At the PET-OMat-S (machine-learned potential) level, CdO (Fm-3m) (+2.4% biaxial strain in the (001) plane) shows a volume per atom of 14.0 Å^3/atom. As measured, unstrained CdO (Fm-3m) has a volume of 12.95 Å³/atom (diffraction).
At the HSE level, Ta2CN (P-3m1) shows a D(E) averaged from about 0.2 eV below to about 0.2 eV above EF of 0.352 states/eV per atom.
According to GGA-PBEsol, Al3P2As (#115) (remark: without LO-TO splitting) has a maximum zone-center phonon frequency (no LO-TO splitting) of 461 1/cm.
At the BEEF-vdW level, LiVTe2 (#194) shows a volume per atom of 21.9 Å^3/atom.
At the DFT-LDA level, Ni2Ga2Sn (#164) (-4.5% biaxial strain in the (0001) plane) shows a D(E) averaged from about 0.2 eV below to about 0.2 eV above EF of 0.284 states/eV per atom, an energy relative to the unstrained structure of 43.21 meV per atom and an avg. in-plane stress (+ = tension) of -10.24 GPa.
According to HSE, PbSi3Ge4 (R3m) (-0.75% biaxial strain in the (0001) plane) has a volume per atom of 23.4 Å^3/atom.
At the PET-OMat-S (machine-learned potential) level, In4AsSb3 (#25) shows a volume per atom of 34.7 Å^3/atom.
According to r²SCAN, CsClF6 (#148) (remark: doubtful) has an electron effective mass m* of 3.20 m0.
At the BEEF-vdW level, Ba3SiO (#74) (at 3 GPa) shows a volume per atom of 29.2 Å^3/atom.
According to GGA-PBEsol, LaYSbC2 (#107) (on the lattice of LaYSbO2) has a (ρλ)_c of 15.83 10⁻¹⁶ Ω m².
At the HSE level, Mg3CdAs8 (#21) shows a calculated band-gap energy of 1.55 eV.
According to GGA-PBEsol, NbMo2Si6 (#21) (+2% biaxial strain in the (001) plane) has a volume per atom of 14.0 Å^3/atom.
At the PET-OMat-S (machine-learned potential) level, SrCaIr4Ge4 (#65) (+1.5% biaxial strain in the (001) plane) shows a lowest optical-branch frequency at the BZ center (negative for an imaginary mode) of 66.89 1/cm.
According to HSE, Cs3Ga3SbAs2H3 (#146) has a largest normal-mode wavenumber at the simulation cell's Brillouin-zone center of 1631 1/cm and a ΔH_mix relative to CsGaSbH (P3m1) and CsGaAsH (P3m1) of 1.847 meV per atom.
At the GGA-PBEsol level, KCd2InSe2S2 (#42) shows a ΔEf of -0.69 eV atom⁻¹.
At the MACE-MPA-0 (machine-learned potential) level, Ti2RhC (#194) shows a Voigt–Reuss–Hill shear modulus of 66.34 GPa, a polycrystalline Young's modulus (Hill) of 177.3 GPa, a second-order elastic constant C11 of 288.5 GPa, a second-order elastic constant C12 of 115.0 GPa, a second-order elastic constant C13 of 121.6 GPa and a second-order elastic constant C33 of 334.9 GPa.